We ran LDA on In2AlN2As [Imm2] and found that its enthalpy of formation is -0.42 eV/atom.
We ran PET-OMat-S (machine-learned potential) on scandium aluminate (ScAlO3) [R3c] and found that its V/N is 10.0 Å3/atom. Experiment gives ScAlO3 (Pnma) a volume of 9.30 Å³/atom (283 K, diffraction).
When ordered In0.75Ga0.25P [Cm] is calculated with PBE (remark: doubtful: it includes the strain energy of another functional's geometry), the enthalpy of formation is -0.25 eV/atom.
We ran PW91 on Li2Be2CTe [P4mm] (under 20 GPa) and found that its V/N is 10.6 Å3/atom.
We ran r2SCAN on ordered SrZr0.5Ti0.5O3 [I4/m] and found that its theoretical energy band gap is 3.14 eV.
We ran PBEsol on ordered Sc0.6Ga0.4N [I4/mmm] (+3% isotropic strain within the (100) plane) and found that its E(ε) − E(0) is 26.88 meV/atom and its mean in-plane stress σ∥ (positive = tensile) is 13.21 GPa.
We ran PBEsol on Cd2PF [R-3m] (under 10 GPa) and found that its V/N is 14.8 Å3/atom.
When KNa4AgSb2 [R-3m] is calculated with SevenNet-0+D3(BJ) (machine-learned potential), the enthalpy of formation is -0.40 eV/atom.
When Sn3Pb3Si2 [Pmm2] (under 2 GPa) is calculated with PET-OMat-S (machine-learned potential), the V/N is 32.8 Å3/atom.
When CoNi3 [I4/mmm] (uniaxial [001] strain of +3%, laterally clamped) is calculated with WC, the net magnetic moment μ is 0.91 μ_B/atom. When unstrained Co0.25Ni0.75 (alloy, Fm-3m) is measured, the saturation moment per atom is 0.89 μB.
We ran MACE-MPA-0 (machine-learned potential) on V2TaMoP4 [P-6m2] (remark: without LO-TO splitting) and found that its highest phonon wavenumber at q = 0 (without LO–TO splitting) is 306 1/cm.
We ran PET-OMat-S (machine-learned potential) on In6N2As3Sb [P3m1] and found that its V/N is 25.8 Å3/atom.
We ran PW91 on WTi2VO8 [Pmmm] (uniaxial strain ε = -1.5% along [100]) and found that its DOS within ~0.4 eV of EF is 0.466 states/eV per atom, its spin polarization ratio near the Fermi energy is 54.64 %, its max. atomic spin moment ms is 1.272 μ_B, its E(ε) − E(0) is 2.268 meV/atom and its uniaxial stress (+ tensile, − compressive) is -4.397 GPa.
When SnMgSe2 [R-3m] is calculated with PBEsol, the lowest zone-center optical phonon frequency (negative if imaginary) is 69.16 1/cm.
We ran PBEsol on ordered W0.5Mo0.5Co3 [P4/mmm] and found that its DOS within ~0.2 eV of EF is 0.830 states/eV per atom, its spin polarization ratio near the Fermi energy is -3.76 % and its max. atomic spin moment ms is 0.216 μ_B.
We ran PBEsol on ordered Zr0.5Ti0.5VCo2Si2 [Pm] (-1% isotropic strain within the (001) plane) and found that its DOS within ~0.4 eV of EF is 0.806 states/eV per atom.